First-principles data

1. MnZnOS (space group P3m1, no. 156), -2.25% axial strain in the [0001] direction: PBE total magnetic moment per atom 1.2 μ_B/atom
2. HfZrCrN3 (space group P3m1, no. 156), +0.75% axial strain in the [1-100] direction: PBEsol total magnetic moment per atom 0.0 μ_B/atom
3. Mg4Zn3O7 (space group Cm, no. 8), -1.5% axial strain in the [001] direction: SevenNet-l3i5 (machine-learned potential) V/N 10 Å³ per atom
4. HfS2 (hafnium disulphide), freestanding sheet: HSEsol calculated energy band gap 2.1 eV
5. AgInO2 (space group Pmma): LDA formation energy per atom -1.0 eV atom⁻¹
6. BeZn3O4 (space group P3m1, no. 156): PBEsol formation energy per atom -1.7 eV atom⁻¹
7. NiAl5 (space group C2/m): PET-OMat-S (machine-learned potential) formation energy per atom -0.1 eV atom⁻¹
8. perovskite-type GdRh3B, -3.6% axial strain in the [001] direction: PBE total magnetic moment per atom 1.4 μ_B/atom; vs experiment: unstrained GdRh3B (cubic perovskite, Pm-3m): saturation moment per atom = 1.384 μB (powder, in a saturating field, SQUID magnetometry)
9. LuAgS2 (space group I4_1/amd, no. 141): r2SCAN V/N 21 Å³ per atom
10. Ta2AuAg (space group Pmmm, no. 47): PBEsol DOS near E_F (about ±0.2 eV) 0.778 states/eV per atom, Fermi-surface average of v_F 4.832 10⁵ m/s
11. PtGa2 (space group I4/mcm, no. 140): LDA (VWN) DOS near E_F (about ±0.2 eV) 0.394 states/eV per atom
12. Fe6GaIn (space group P4/mmm, no. 123), at 10 GPa: PBE total magnetic moment per atom 1.7 μ_B/atom
13. MgH2O2, freestanding sheet: PBEsol calculated minimum direct band gap 3.353 eV
14. CoCu (space group C2/m, no. 12), -1.6% axial strain in the [100] direction: PBE (remark: doubtful: the average over energy may be far from the value at the Fermi level itself, and can even change the other way) DOS near E_F (about ±0.2 eV) 0.914 states/eV per atom, Fermi-surface average of v_F 2.739 10⁵ m/s, spin polarization near the Fermi level -61.53 %
15. Ga4TeSSe2, freestanding sheet: HSE06@PBE (remark: doubtful) valence band maximum below the vacuum level 5.9 eV
16. Mg2Co3Ni3C2 (space group P-4m2, no. 115): LDA (remark: doubtful: it includes the strain energy of another functional's geometry) energy per atom referenced to the Pmmm atomic arrangement 11.12 meV per atom
17. Fe3TeO6 (space group R3): PBE calculated energy band gap 0.0 eV
18. rutile iridium dioxide: LDA DOS near E_F (about ±0.2 eV) 0.464 states/eV per atom
19. Ba2PbAs2 (space group Cmc21): HSE06@PBE calculated minimum direct band gap 0.921 eV
20. Zn2InAl3O8 (space group Cm, no. 8): HSE06@PBE calculated minimum direct band gap 3.324 eV
21. GeSi3 (space group R3m), +1.5% biaxial strain in the (0001) plane: GFN1-xTB (tight binding) energy difference ΔE with respect to the unstrained lattice 5.210 meV per atom, mean biaxial stress (tension positive) 2.402 GPa
22. hcp lutecium: PET-OMAD-S (machine-learned potential) lowest Γ-point phonon frequency excluding acoustic modes (imaginary reported as negative) 65.84 cm⁻¹
23. Al3Sn (space group C2/m, no. 12): PBEsol V/N 19 Å³ per atom
24. AuAg2Bi2 (space group Cmce, no. 64), +2.4% equibiaxial strain in (100): r2SCAN V/N 24 Å³ per atom
25. PtCu4Al2 (space group R3m, no. 160), -0.8% axial strain in the [0001] direction: PBEsol DOS near E_F (about ±0.2 eV) 0.331 states/eV per atom, energy difference ΔE with respect to the unstrained lattice 0.506 meV per atom, axial stress under uniaxial loading (tensile positive) -1.465 GPa
26. RuNi2Cu2 (space group C2/m, no. 12), -3% equibiaxial strain in (100): CHGNet 0.3.0 (machine-learned potential) V/N 12 Å³ per atom
27. PtAuZn2Ge2 (space group R3m, no. 160): PET-OMat-S (machine-learned potential) formation energy per atom -0.2 eV atom⁻¹
28. Heusler Co2MnSi (space group Fm-3m): r2SCAN Fermi-surface average of v_F 5.672 10⁵ m/s, maximum local spin moment 3.080 μ_B; vs experiment: ordered moment = 3.6 μB (L21, for Mn)
29. InAl3P2As2 (space group Pmm2, no. 25), ε = +1.6% along [100], all other strain components zero: PBEsol+D3 directional harmonic mean hole mass ⟨1/m_h*⟩⁻¹ 0.236 mₑ
30. Zn3SSeTe (space group P3m1, no. 156), -0.5% equibiaxial strain in (0001): PBEsol unit cell dimension a 4.008 Å, lattice constant c 9.902 Å, density 5.242 g/cm³, nearest-neighbor distance averaged over all atoms 2.407 Å, shortest bond length from Te to its first coordination sphere 2.546 Å, longest Te bond length in the first coordination shell 2.621 Å
31. MgCd2ZnS4 (space group P3m1), -1.2% uniaxial strain along [11-20]: PBEsol V/N 23 Å³ per atom
32. Ga2Al2Sb3As (space group C2, no. 5): PBE formation energy per atom -0.2 eV atom⁻¹